DFT-PBE predicts that orthorhombic SiSn (space group #44) has a volume of 27.7 Å³/atom.

DFT-PBE gives NaCuHg (space group P-6m2) a shear modulus (Hill average) of 12.09 GPa, a Young's modulus (Hill average) of 31.66 GPa, an elastic constant C11 of 70.91 GPa, an elastic constant C12 of 41.95 GPa, an elastic constant C13 of 20.99 GPa and an elastic constant C33 of 18.96 GPa.

DFT-PBEsol gives trigonal HfW2N3 (space group #164) (using the HfTi2N3 cell parameters) a density of states within about 0.2 eV of the Fermi level of 0.406 states/eV per atom.

optB86b-vdW gives GeSi3C3Sn (space group P3m1) (remark: doubtful: it includes the strain energy of another functional's geometry) a formation energy of -0.02 eV/atom.

GLLB-SC gives rhombohedral TlYS2 (space group #166) (using the TlBiS2 cell parameters) a calculated band gap of 2.98 eV.

DFT (LDA) gives a sheet of Al2TeSe a lowest optical phonon at the zone centre (negative if imaginary) of 53.34 cm⁻¹.

PET-OMat-S (machine-learned potential) predicts that cubic Cs2LiSbI6 (space group #225) has a volume of 44.5 Å³/atom.

DFT-PBE predicts that tetragonal BaZrO2Cl2 (space group #99) (at a pressure of 16 GPa) (remark: doubtful) has a hole mass (harmonic mean over directions) of 1.486 m_e.

When unstrained CuInO2 (R-3m) is measured, the volume is 13.60 Å³/atom (diffraction). DFT-PBE gives 2H delafossite CuInO2 (-0.8% biaxial strain parallel to (11-20)) a volume of 14.2 Å³/atom.

PET-OMat-S (machine-learned potential) predicts that orthorhombic Zr2CSi (space group #59) (remark: without LO-TO splitting) has a highest zone-center phonon of 554 cm-1.

DFT (r2SCAN) gives LaY (space group P-6m2) (at 8 GPa) a volume of 29.2 Å³/atom.

PBE+D3(BJ) gives InGaS2 (space group P-6m2) a hole mass (harmonic mean over directions) of 0.350 m_e, a shear modulus (Hill average) of 18.50 GPa, a Young's modulus (Hill average) of 46.68 GPa, an elastic constant C11 of 89.14 GPa and an elastic constant C12 of 27.27 GPa.

DFT-PBE predicts that β-Pd3Mg has a lowest optical phonon at the zone centre (negative if imaginary) of 128.8 cm⁻¹.

DFT (r2SCAN) gives orthorhombic NaLaZr2O6 (space group #51) (ordered Pmma structure with 33% unlike-atom pairs) an energy relative to the Imm2 order of -27.13 meV/atom.

DFT-PBE predicts that rhombohedral Ta2Nb3N5 (space group #166) (at a pressure of 10 GPa) has a lattice constant a of 3.098 Å, a lattice constant c of 37.86 Å, a density of 11.25 g/cm³, a mean distance to the nearest neighbour of 2.179 Å, a shortest distance from Nb to its first shell of neighbours of 2.194 Å and a longest distance from Nb to its first shell of neighbours of 2.213 Å.

DFT-PBEsol predicts that hexagonal VTa2N3 (space group #187) has a volume of 10.0 Å³/atom.